Calculated properties

Calculations on the Ca-Au-In compound CaAuIn (Pnma, No. 62) with r2SCAN yield a volume of 23.9 A^3/atom. Measurements on CaAuIn (Pnma) find a volume of 23.72 Å³/atom (diffraction).

Calculations on Ir2Ni2Cu2AlGa5 (I4mm) with r2SCAN yield a volume of 13.0 A^3/atom.

Calculations on the Nb-V-W compound Nb₅VW₄ (P4/mmm, No. 123) with SevenNet-0 (machine-learned potential) yield a volume of 16.8 A^3/atom.

Calculations on the Ca-Hf-Ir compound Ca₂HfIr₃ (P6₃/mmc, No. 194) with PBEsol yield a volume of 18.8 A^3/atom.

With r2SCAN, we obtain for Pb₁₀Mg₂Te₃Se₆S₃ (I4/mmm, No. 139) a volume of 29.1 A^3/atom.

Calculations on BaSeS (Cc) with LDA yield a volume of 29.3 A^3/atom.

Calculations on Cd₃ZnSTeSe₂ (Amm2, No. 38) with B3PW91 yield a volume of 28.2 A^3/atom.

With PET-MAD-S 1.6 (machine-learned potential), we obtain for Y₃GaAl₃N₇ (yttrium gallium aluminum nitride) (Cm, No. 8) a volume of 13.5 A^3/atom.

With SevenNet-0 (machine-learned potential), we obtain for Pb₂Ti₄O₉ClF (Cm, No. 8) a volume of 14.2 A^3/atom.

Calculations on K₂Al₂SeSTe₂ (C2, No. 5) with PET-OMAD-S (machine-learned potential) yield a volume of 31.0 A^3/atom.

With PBEsol, we obtain for the Ta-Ti-V-W compound Ta₃TiV₆W₂ (R3m, No. 160) a volume of 15.1 A^3/atom.

With HSE06, we obtain for ZnVO₃ (zinc vanadium oxide) (Cmcm, No. 63) a volume of 13.9 A^3/atom.